We ran PET-OMat-S (machine-learned potential) on ordered KBr0.25Cl0.75 (space group Im-3m) and found that its V/N is 29.5 Å³ per atom.
When the (010) facet of indium aluminum nitride In2AlN3 (space group Imm2) (thickness t = 20.3 Å) is calculated with PBEsol, the ionization energy is 5.18 eV.
We ran LDA on a sheet of Bi2Sb2SeTe5 (space group Pm) (2 layers) (remark: doubtful) and found that its CBM depth below vacuum is 4.92 eV.
We ran r2SCAN+rVV10 on the (100) surface of Nb2Mo3 (space group C2/m) (6.5 Å film) (remark: doubtful: it includes the strain energy of another functional's geometry) and found that its surface energy per unit area is 3.54 J/m^2.
We ran PET-OMat-S+D3(BJ) (machine-learned potential) on In4Al2Se3S3 (space group Cm) and found that its V/N is 23.7 Å³ per atom.
When a neutral S vacancy defect (Vac_{S}) (site 2 of 4) in KInP2S7 (space group C2) (33-atom host supercell) is calculated with HSE06@PBE, the calculated largest energy gap near the Fermi level is 2.785 eV and the calculated energy of the lowest unoccupied state relative to the highest occupied state is 2.785 eV.
We ran LDA on the (11-20) facet of aluminum indium oxide AlInO3 (space group R3c) (thickness t = 5.2 Å) (remark: doubtful: it includes the strain energy of another functional's geometry) and found that its surface energy per unit area is 1.55 J/m^2.
When In incorporated on the Tl sublattice (In_{Tl}) in platinum thallium silicide Pt5TlSi (space group P4/mmm) (biaxially strained by +2.25% in the ordered crystal's own (001) plane, 1 out of 4) is calculated with PBE (remark: doubtful), the DOS near E_F (about ±0.4 eV) is 0.454 states/eV per atom.
When ordered SrZr0.5Ti0.5O3 (space group Fm-3m) is calculated with PBE, the frequency of the highest optical mode at Γ in the computed cell is 814.2 cm^-1.
We ran r2SCAN on the (110) surface of B2 CoAl (space group Pm-3m) (6.0 Å film) and found that its DOS near E_F (about ±0.2 eV) is 0.733 states/eV per atom.
When the (001) facet of strontium copper oxide Sr2CuO4 (space group I4/mmm) (thickness t = 18.3 Å) is calculated with PBEsol, the work function Φ is 3.82 eV.
We ran HSE06@PBE on CdBiS2Br (space group C2/m) and found that its calculated E_g is 2.56 eV.
We ran PBE on the (010) intermetallic YHfCoNi surface (space group Pmc2_1) (thickness t = 15.4 Å) and found that its surface energy per unit area is 1.44 J/m^2.
When In2GaScAl2N6 (space group Cm) is calculated with HSE06, the calculated E_g is 2.79 eV.
We ran PBE on ordered Ba0.75Ca0.25FCl (space group I4mm) and found that its ΔH_f is -3.25 eV per atom.
When BiSbSe2Te (space group P2/m) is calculated with PBE+D3(BJ), the V/N is 29.0 Å³ per atom.
We ran r2SCAN on the (010) surface of Cu2SnS3 (space group Cc) (11.4 Å film) and found that its ionization energy is 5.07 eV. When Cu2SnS3 (Cc) is measured, the ionisation energy is 5.18 eV (powder, photoemission yield spectroscopy).
We ran AM05 on a neutral Sn vacancy defect (Vac_{Sn}) (site 2 of 4) in Sn2SiGe3 (space group P3m1) (36-atom host supercell) and found that its calculated energy of the lowest unoccupied state relative to the highest occupied state is 0.000 eV.
We ran PBE+D3(BJ) on a sheet of MgPbO2 (space group P4mm) (2 layers) and found that its avg. NN distance r_NN is 2.098 angstrom, its vertical height h between the lowest and highest atoms is 6.030 angstrom and its average layer-to-layer distance is 4.454 angstrom.
We ran PBE on the (11-20) facet of scandium niobium carbide ScNbC2 (space group R-3m) (thickness t = 9.6 Å) and found that its calculated E_g is 0.00 eV.
When the (001) γ-lithium aluminate surface (thickness t = 7.8 Å) is calculated with revTPSS, the ionization energy is 6.29 eV.
When the (11-20) AlTaCSi surface (space group R3m) (thickness t = 6.1 Å) is calculated with PBE, the surface energy per unit area is 1.82 J/m^2.
When rock-salt lithium chloride (space group Fm-3m) is calculated with PET-OMat-S (machine-learned potential), the V/N is 17.0 Å³ per atom. Experimentally, it has a volume of 17.00 Å³/atom (diffraction).
When Zr incorporated on the Ta sublattice (Zr_{Ta}) in tantalum pentoxide (space group Cmmm) (sublattice concentration 1/8) is calculated with vdW-DF2 (remark: doubtful: it includes the strain energy of another functional's geometry), the substitutional energy is 0.54 eV.
We ran PBE on a neutral Sr vacancy defect (Vac_{Sr}) (site 1 of 3) in strontium cadmium oxide Sr5CdO6 (space group Pmmm) (24-atom host supercell) and found that its net spin magnetisation per cell is 1.999 μB and its highest spin magnetic moment among all atomic sites is 0.282 μB.
When the titanium platinum silicide TiPtSi2 (space group Pmn2_1) is calculated with PBE, the V/N is 14.6 Å³ per atom.
When MgCd3SSeTe2 (space group Pmm2) is calculated with PBEsol, the ΔH_f is -0.61 eV per atom.
When a neutral Li interstitial in SnSiO4 (space group P2) (36-atom cell, from the pure elements) is calculated with MACE-MPA-0+D3(BJ) (machine-learned potential), the defect formation enthalpy ΔH_f is -3.28 eV.
When ordered Sc0.8In0.2N (space group C2/m) is calculated with PBEsol, the lowest zone-center optical phonon frequency (negative if imaginary) is 127.5 cm^-1.
When the (010) intermetallic Fe3CoPtNi surface (space group Amm2) (thickness t = 3.7 Å) is calculated with PBE, the surface energy per unit area is 2.23 J/m^2.
We ran HSE03 on a two-dimensional structure of ordered In0.75Ga0.25Se (space group Pm) (number of layers: 1) (remark: doubtful) and found that its ionization energy is 6.38 eV.
We ran LDA on the (110) zinc-blende tin carbide surface (d_slab = 9.0 Å, hydrogen termination) and found that its CBM depth below vacuum is 2.91 eV.